We ran r2SCAN+SOC on Hf4AuN2S (P-6m2) and found that its density of states within about 0.2 eV of the Fermi energy is 0.336 states/eV per atom.
We ran DFT-r2SCAN on CdGeP2 chalcopyrite and found that its a-axis length is 5.760 Å, its unit-cell parameter c is 10.83 Å, its theoretical density is 4.565 g/cm³, its mean NN distance is 2.394 Å and its avg. distance from P to its 4 NNs is 2.450 Å. In experiments on it, a = 5.741, c = 10.775 Å and the density is 4.48 g/cm³ (chalcopyrite).
We ran DFT-HSE06 on VSe (P63/mmc) (-0.8% biaxial strain in the (0001) plane) (remark: not the ground state) and found that its net magnetization is 1.50 Bohr magnetons per atom.
We ran DFT-r2SCAN on HfNb2CN2 (Immm, #71) (same cell size and shape as HfZr2CN2) and found that its density of states within about 0.2 eV of the Fermi energy is 0.316 states/eV per atom, its orientationally averaged unscreened plasma frequency is 5.466 eV and its bulk resistivity × MFP, directional mean is 12.08 10⁻¹⁶ Ω m².
When NbPt2S5Se (P3m1) is calculated with DFT (LDA), the density of states within about 0.2 eV of the Fermi energy is 0.277 states/eV per atom.
When In5Sb3Se3 (Pmm2) is calculated with DFT-r2SCAN, the lowest zone-centre optic mode frequency (negative when imaginary) is 26.91 cm-1.
When WNi3MgZn (I4/mmm) is calculated with DFT-HSE06, the density of states within about 0.4 eV of the Fermi energy is 0.381 states/eV per atom and the highest Γ-point phonon frequency of the simulation cell is 334.0 cm-1.
We ran DFT-r2SCAN on Ca2N2F (C2/c, #15) ((001) in-plane biaxial strain of +2%) and found that its density of states within about 0.2 eV of the Fermi energy is 0.260 states/eV per atom, its strain energy is 4.509 meV per atom and its avg. in-plane stress (+ = tension) is 2.362 GPa.
When MgCd4Se5 (R3m, #160) ((0001) in-plane biaxial strain of -1.2%) is calculated with r2SCAN+D3(BJ)-ATM, the V/N is 27.6 Å³ per atom.
When wurtzite ZnO (P63mc) (+0.8% biaxial strain in the (10-10) plane) is calculated with DFT-r2SCAN, the V/N is 12.0 Å³ per atom. Experiment gives unstrained ZnO (P63mc) a volume of 11.90 Å³/atom (293 K, diffraction).
We ran HISS on Ga3AlPAs3 (Amm2, #38) and found that its calculated minimum vertical band gap is 2.245 eV.
We ran r2SCAN+D3(BJ) on Ti3MoS2Se6 (Pmm2, #25) and found that its formation energy is -1.09 eV atom⁻¹.
When NbPt2Ag (P4/mmm, #123) is calculated with rev-vdW-DF2, the density of states within about 0.2 eV of the Fermi energy is 0.739 states/eV per atom and the mean magnitude of the group velocity on the Fermi surface is 3.647 10⁵ m/s.
When Mg6SeTe5 (R3, #146) is calculated with DFT-HSE06, the calculated bandgap is 3.16 eV.
We ran DFT (LDA) on Li2PbGeSe2S2 (Fmm2, #42) and found that its V/N is 20.9 Å³ per atom.
We ran PET-OMat-S (machine-learned potential) on MgGa5 (P-62m, #189) and found that its V/N is 19.0 Å³ per atom.
When SO2 (Aea2) is calculated with GW (G0W0 from HSE06), the calculated bandgap is 6.90 eV.
When LaZr3 (P-6m2, #187) is calculated with DFT-PBEsol, the bulk modulus B0 is 71 GPa.
When Ga2AlP2As (P3m1) is calculated with PBEsol+D3(BJ), the V/N is 20.8 Å³ per atom.
When MgCd2S2Se (Imm2, #44) is calculated with DFT-HSE06, the lowest zone-centre optic mode frequency (negative when imaginary) is 53.15 cm-1.
We ran DFT-r2SCAN on Ca3Ga2As4 (C2/c, #15) and found that its V/N is 24.3 Å³ per atom.
When Pd5Sn7 (I4mm, #107) (under uniaxial strain of -3% in the [100] direction) is calculated with DFT-PBEsol, the V/N is 20.5 Å³ per atom.
We ran GW (G0W0 from r2SCAN) on Mg2CdZn2Se5 (R3m, #160) and found that its calculated minimum vertical band gap is 2.421 eV.
We ran TM on Co3Al (Fm-3m) and found that its density of states within about 0.2 eV of the Fermi energy is 0.916 states/eV per atom, its mean magnitude of the group velocity on the Fermi surface is 2.864 10⁵ m/s, its spin polarization near EF is -58.63 % and its highest spin moment of any atom is 1.791 μB.
When In3GaAlAs5 (Cm, #8) is calculated with DFT-PBEsol, the avg. distance from In to its 4 NNs is 2.624 Å.
We ran r2SCAN+D4 on Cd2ZnO3 (Cc, #9) (pressure: 2.5 GPa) and found that its V/N is 14.2 Å³ per atom.
When tetrataenite (NiFe) ((110) in-plane biaxial strain of +1.5%) is calculated with DFT-r2SCAN, the a-axis length is 2.507 Å, the unit-cell parameter c is 3.580 Å, the theoretical density is 8.458 g/cm³, the mean NN distance is 2.496 Å, the minimum first-shell distance around Ni is 2.496 Å and the d_max from Ni to its first coordination shell is 2.543 Å. Experiment gives unstrained NiFe (tetrataenite, P4/mmm) a density of 8.275 g/cm³ (calculated from cell). Experiment gives unstrained NiFe (tetrataenite, tetraauricupride type, P4/mmm) a = 2.533, c = 3.582 Å (primitive tetragonal cell, Z=1).
When SrZnO2 (P4/mmm, #123) is calculated with SevenNet-l3i5 (machine-learned potential), the stiffness matrix element C44 is 35.16 GPa, the Poisson's ratio (Voigt–Reuss–Hill average) is 0.282, the polycrystalline longitudinal sound velocity is 5.498 km s⁻¹, the speed of sound (shear waves, polycrystal) is 3.031 km s⁻¹ and the elastic-constant Debye temperature TD is 415.5 K.
When NiIr7 (Fm-3m, #225) is calculated with optB86b-vdW, the density of states within about 0.2 eV of the Fermi energy is 1.129 states/eV per atom, the spin polarization near EF is 0.58 % and the highest spin moment of any atom is 0.901 μB.
When HfSH2 (R3m) (on the lattice of HfSeH2) is calculated with HISS (remark: without LO-TO splitting), the highest-frequency Γ mode without LO–TO splitting is 1445 cm-1.
When Hf3SnO8 (I-42m, #121) ((001) in-plane biaxial strain of +3.6%) is calculated with DFT-r2SCAN, the V/N is 11.8 Å³ per atom.
We ran PET-MAD-S 1.6 (machine-learned potential) on CaSrNF (R3m, #160) and found that its V/N is 17.6 Å³ per atom.